Computed values

Compound & Symmetry & Case & Method & Remark & Result & experiment \\
\hline
Pt-Au-Sn compound PtAuSn₄ & P4/mmm & - & GGA-PBEsol & - & bulk modulus 91 GPa & - \\
PbHg₄Se₅ (lead mercury selenide) & Imm2 & on the lattice of PbHg4S5 & GW (G0W0 from r2SCAN) & doubtful: a control may not isolate what it is meant to, or may not be quite as described & calculated band gap 1.2 eV & - \\
CdAs₂ (cadmium arsenide) & P3̄m1 & - & LDA+SOC & doubtful: it includes the strain energy of another functional's geometry & formation energy 0.1 eV per atom & CdAs2 (I4122): formation enthalpy -17.6 kJ/mol, or -0.0608 eV/atom (298.15 K) \\
Sc₄In₂GaN₇ (scandium indium gallium nitride) & R3m & - & r2SCAN meta-GGA & - & formation energy -1.2 eV per atom & - \\
Sr-Mg-Zn-Al compound SrMgZnAl₂ & I4̄m2 & on the lattice of SrMgZnGa2 & WC & - & density of states within about 0.2 eV of the Fermi level 0.427 states/eV per atom & - \\
ZrAl2Si & Cmcm & - & PET-MAD-S 1.6 (machine-learned potential) & without LO-TO splitting & highest zone-center phonon 376 cm⁻¹ & - \\
CaAgGa₂Ge (calcium silver gallium germanide) & I4mm & - & AM05 & doubtful: it includes the strain energy of another functional's geometry & formation energy -0.4 eV per atom & - \\
YSi2 & P6/mmm & +0.8% uniaxial strain along [0001] & HSE06 hybrid DFT & - & calculated band gap 0.0 eV & unstrained YSi2 (phase not stated): band gap 0 eV (metallic, no gap) \\
In₂Te₂BrI & Cm & - & rVV10 & - & lowest optical phonon at the zone centre (negative if imaginary) 22.27 cm⁻¹ & - \\
Pt₂Te (platinum telluride) & P6₃/mmc & - & PET-OMat-S (machine-learned potential) & - & volume 20 Å³ per atom & - \\
RbTlO (rubidium thallium oxide) & R3m & - & GGA-PBEsol & - & elastic constant C13 13.69 GPa; elastic constant C33 53.38 GPa; elastic constant C44 11.55 GPa; Poisson's ratio (Hill average) 0.288; longitudinal speed of sound in a polycrystal 2.549 km/s; transverse speed of sound in a polycrystal 1.391 km/s & - \\
Zn3In2O6 & R3m & - & HSE06 hybrid DFT & - & density 6.170 g/cm³; mean distance to the nearest neighbour 2.002 Å; lattice constant a 3.408 Å; lattice constant c 41.90 Å; mean distance from the Zn site to its 4 nearest neighbours 2.024 Å & - \\
ordered Mo₀.₂₅W₀.₇₅S₃ & P4 & - & r2SCAN+D3(BJ) & doubtful: the cell and its end members may not have kept one structure & energy of mixing from WS3 and MoS3 in the P4/ncc structure -0.105 meV/atom & - \\
high-pressure clinoenstatite (MgSiO3) & C2/c & -2.25% biaxial strain in the (001) plane & r2SCAN meta-GGA & without LO-TO splitting & highest zone-center phonon 1094 cm⁻¹ & unstrained MgSiO3 (R-3): highest zone-centre phonon 802 cm⁻¹ (powder, 293 K, Raman spectroscopy) \\
SrCO₃ & R3m & +1% uniaxial strain along [1-100] & GGA-PBEsol & - & energy relative to the unstrained cell 0.470 meV/atom; uniaxial stress, positive in tension 1.189 GPa & - \\
Ga₂BiAsO₈ & Cmmm & - & HSE06 hybrid DFT & - & calculated band gap 1.4 eV & - \\